DFT results

crystal & symmetry & functional & result & experimental value \\
\hline
Cu$_{2}$FeH$_{6}$ & No. 225 & DFT-PBE & calculated band gap 0.00 eV & - \\
Mg$_{6}$Cd$_{2}$CN & No. 123 & DFT-PBE & volume 17.3 Å³ per atom & - \\
Ge$_{4}$S$_{5}$Te$_{3}$ & No. 8 & DFT-PBEsol & density 5.322 g/cm³; mean distance to the nearest neighbour 2.506 Å; lattice constant a 12.10 Å; lattice constant b 7.023 Å; lattice constant c 7.408 Å; β of the conventional cell 124.2 ° & - \\
CaMg$_{2}$Bi$_{2}$ & No. 164 & r2SCAN+D4 & bulk modulus 40 GPa & bulk modulus 36 GPa (resonant ultrasound spectroscopy) \\